{"formula": "LaCu3As2", "sg": "P-3m1, #164", "case": "lattice parameters set to LaCu3P2 values", "xc": "DFT (PBEsol)", "mean density of states in a window of roughly ±0.2 eV centred on EF [states/eV per atom]": 0.104}
{"formula": "Sc8Si", "sg": "I4/mmm, #139", "case": "lattice parameters set to Hf8Si values", "xc": "DFT (PBEsol)", "mean density of states in a window of roughly ±0.2 eV centred on EF [states/eV per atom]": 1.658, "Voigt–Reuss–Hill shear modulus [GPa]": 32.90, "aggregate Young's modulus Y (VRH) [GPa]": 86.76, "elastic stiffness constant C11 [GPa]": 126.9, "elastic stiffness constant C12 [GPa]": 44.65, "elastic stiffness constant C13 [GPa]": 67.52}
{"formula": "MnCo4Al2Cd", "sg": "Pmmm", "case": "on the lattice of MnCo4Al2In", "xc": "DFT (r2SCAN)", "mean density of states in a window of roughly ±0.2 eV centred on EF [states/eV per atom]": 0.541, "spin polarization near the Fermi level [%]": 3.52, "largest local magnetic moment (spin contribution) [Bohr magnetons]": 3.142}
{"formula": "TiZrVTe6", "sg": "Cm, #8", "case": "+1.6% (001) biaxial strain, out-of-plane dimension fixed", "xc": "MS-PBEl", "mean density of states in a window of roughly ±0.2 eV centred on EF [states/eV per atom]": 0.294, "spin polarization near the Fermi level [%]": 26.70, "largest local magnetic moment (spin contribution) [Bohr magnetons]": 1.761}
{"formula": "CaCoNiPb2", "sg": "P42/mmc, #131", "xc": "WC", "mean density of states in a window of roughly ±0.2 eV centred on EF [states/eV per atom]": 0.675, "spin polarization near the Fermi level [%]": -9.05, "largest local magnetic moment (spin contribution) [Bohr magnetons]": 1.055}
{"formula": "ZnNi5", "sg": "P-62m, #189", "case": "lattice parameters set to MgNi5 values", "xc": "DFT (PBEsol)", "mean density of states in a window of roughly ±0.2 eV centred on EF [states/eV per atom]": 1.563, "spin polarization near the Fermi level [%]": -68.62, "largest local magnetic moment (spin contribution) [Bohr magnetons]": 0.435, "magnetocrystalline anisotropy energy (MAE, easy axis positive) [meV atom⁻¹]": 0.046, "E_MCA/V (easy axis positive) [MJ/m³]": 0.652, "orbital magnetic moment of the most magnetic element [Bohr magnetons]": 0.038}
{"formula": "rock-salt InTe", "case": "at 1.5 GPa", "xc": "rSCAN", "mean density of states in a window of roughly ±0.2 eV centred on EF [states/eV per atom]": 0.451, "average vF [10⁵ m/s]": 10.09}
{"formula": "ScZnAlSn", "sg": "Pmmm", "xc": "DFT (PBEsol)", "mean density of states in a window of roughly ±0.2 eV centred on EF [states/eV per atom]": 0.427, "average vF [10⁵ m/s]": 6.207, "Voigt–Reuss–Hill shear modulus [GPa]": 45.02, "aggregate Young's modulus Y (VRH) [GPa]": 113.8, "polycrystalline Poisson's ratio ν (Hill average)": 0.264, "longitudinal wave velocity of the polycrystalline aggregate [km/s]": 4.911}
{"formula": "Sc4PdAg3", "sg": "P4/mmm", "xc": "hybrid DFT (HSE06)", "mean density of states in a window of roughly ±0.2 eV centred on EF [states/eV per atom]": 0.580}
{"formula": "Mo2S3", "sg": "P21/m, #11", "case": "[010] axis strained by +1.5%, remaining dimensions unchanged", "xc": "DFT (PBEsol)", "mean density of states in a window of roughly ±0.2 eV centred on EF [states/eV per atom]": 0.436, "strain energy [meV atom⁻¹]": 2.609, "uniaxial stress (tension positive) [GPa]": 3.686}
{"formula": "Cr3N2", "sg": "R-3c, #167", "xc": "MS-PBEl", "mean density of states in a window of roughly ±0.2 eV centred on EF [states/eV per atom]": 0.922}
{"formula": "6R-TaSe2", "sg": "R3m, #160", "case": "uniaxially strained by +0.5% along [11-20]", "xc": "rVV10", "mean density of states in a window of roughly ±0.2 eV centred on EF [states/eV per atom]": 0.667, "strain energy [meV atom⁻¹]": 0.211, "uniaxial stress (tension positive) [GPa]": 0.612}
{"formula": "NiIr5", "sg": "Cmmm, #65", "case": "-1% biaxial strain parallel to (001)", "xc": "DFT (LDA)", "mean density of states in a window of roughly ±0.2 eV centred on EF [states/eV per atom]": 1.300}
{"formula": "TaMnC", "sg": "P-62m, #189", "xc": "TM", "mean density of states in a window of roughly ±0.2 eV centred on EF [states/eV per atom]": 0.533}
{"formula": "Co2Pt2Cu3", "sg": "C2/m, #12", "case": "-0.75% biaxial strain parallel to (001)", "xc": "hybrid DFT (HSE06)", "mean density of states in a window of roughly ±0.2 eV centred on EF [states/eV per atom]": 0.312, "spin polarization near the Fermi level [%]": -26.21, "largest local magnetic moment (spin contribution) [Bohr magnetons]": 2.326}
{"formula": "Pt6GaSn", "sg": "Fm-3m, #225", "case": "at 3 GPa", "xc": "OFR2", "mean density of states in a window of roughly ±0.2 eV centred on EF [states/eV per atom]": 0.489}
{"formula": "CuAsS4", "sg": "C2/m, #12", "xc": "r2SCAN+D3(BJ)", "mean density of states in a window of roughly ±0.2 eV centred on EF [states/eV per atom]": 0.225}
{"formula": "HfTaSeTe3", "sg": "Pm, #6", "xc": "rVV10", "mean density of states in a window of roughly ±0.2 eV centred on EF [states/eV per atom]": 0.502}
{"formula": "Ag8Cd", "sg": "I4/mmm, #139", "xc": "DFT (r2SCAN)", "mean density of states in a window of roughly ±0.2 eV centred on EF [states/eV per atom]": 0.273}
{"formula": "RuCo3Ni3", "sg": "R3m, #160", "case": "+2.25% biaxial strain parallel to (0001)", "xc": "DFT (r2SCAN)", "remark": "doubtful: the average over energy may be far from the value at the Fermi level itself, and can even change the other way", "mean density of states in a window of roughly ±0.2 eV centred on EF [states/eV per atom]": 1.134}
{"formula": "BaLa2Ir", "sg": "R-3m, #166", "case": "+0.5% biaxial strain parallel to (0001)", "xc": "hybrid DFT (HSE06)", "mean density of states in a window of roughly ±0.2 eV centred on EF [states/eV per atom]": 0.765, "strain energy [meV atom⁻¹]": 0.392, "mean in-plane stress σ∥ (positive = tensile) [GPa]": 0.319}
{"formula": "CoPd", "sg": "Pmma, #51", "case": "-1.5% biaxial strain parallel to (001)", "xc": "PBEsol+SOC", "mean density of states in a window of roughly ±0.2 eV centred on EF [states/eV per atom]": 1.037, "largest local magnetic moment (spin contribution) [Bohr magnetons]": 1.880, "largest absolute orbital contribution to an atom's magnetic moment [Bohr magnetons]": 0.083, "experimental value": "unstrained Co0.5Pd0.5 (alloy, Fm-3m): ordered moment = 1.97 μB (for Co, magnetic diffuse neutron scattering)"}
{"formula": "rock-salt CdTe", "sg": "Fm-3m", "case": "+1.5% biaxial strain in the (111) plane, other dimensions held", "xc": "hybrid DFT (HSE06)", "mean density of states in a window of roughly ±0.2 eV centred on EF [states/eV per atom]": 0.328, "average vF [10⁵ m/s]": 5.040, "strain energy [meV atom⁻¹]": 3.024, "mean in-plane stress σ∥ (positive = tensile) [GPa]": 1.657}
{"formula": "Ta3RhFe2Al3", "sg": "P-62m", "case": "on the lattice of Hf3RhFe2Al3", "xc": "DFT (PBEsol)", "mean density of states in a window of roughly ±0.2 eV centred on EF [states/eV per atom]": 0.569, "spin polarization near the Fermi level [%]": 8.65, "Voigt–Reuss–Hill shear modulus [GPa]": 60.28, "aggregate Young's modulus Y (VRH) [GPa]": 159.2, "elastic stiffness constant C11 [GPa]": 229.7, "elastic stiffness constant C12 [GPa]": 106.2}
{"formula": "MnP-type WP", "case": "+1.8% [001]/[100] shear strain", "xc": "DFT (PBEsol)", "mean density of states in a window of roughly ±0.2 eV centred on EF [states/eV per atom]": 0.405, "strain energy [meV atom⁻¹]": 2.783, "shear stress σs [GPa]": 3.410}
{"formula": "FePt4Zn", "sg": "P4/mmm, #123", "xc": "rev-vdW-DF2", "mean density of states in a window of roughly ±0.2 eV centred on EF [states/eV per atom]": 0.614, "spin polarization near the Fermi level [%]": -15.37, "largest local magnetic moment (spin contribution) [Bohr magnetons]": 2.883}
{"formula": "Y2GaAl4Si", "sg": "Amm2, #38", "case": "+1.5% biaxial strain parallel to (001)", "xc": "DFT (LDA)", "mean density of states in a window of roughly ±0.2 eV centred on EF [states/eV per atom]": 0.256}
{"formula": "PbHgSe2", "sg": "R-3m, #166", "xc": "SCAN", "mean density of states in a window of roughly ±0.2 eV centred on EF [states/eV per atom]": 0.187, "average vF [10⁵ m/s]": 4.307}
{"formula": "TiVIr6", "sg": "P-6m2", "case": "at 10 GPa", "xc": "DFT (PBEsol)", "mean density of states in a window of roughly ±0.2 eV centred on EF [states/eV per atom]": 0.574}
{"formula": "SrAg2Pb2", "sg": "P4/nmm", "xc": "OFR2", "remark": "doubtful", "mean density of states in a window of roughly ±0.2 eV centred on EF [states/eV per atom]": 0.506}
{"formula": "Pd2CuIn", "sg": "P4/mmm, #123", "case": "-2% biaxial strain parallel to (110)", "xc": "DFT (PBEsol)", "mean density of states in a window of roughly ±0.2 eV centred on EF [states/eV per atom]": 0.202, "average vF [10⁵ m/s]": 6.586, "strain energy [meV atom⁻¹]": 9.919, "mean in-plane stress σ∥ (positive = tensile) [GPa]": -5.262}
{"formula": "SrInB2O6", "sg": "R-3, #148", "xc": "DFT (r2SCAN)", "mean density of states in a window of roughly ±0.2 eV centred on EF [states/eV per atom]": 0.573}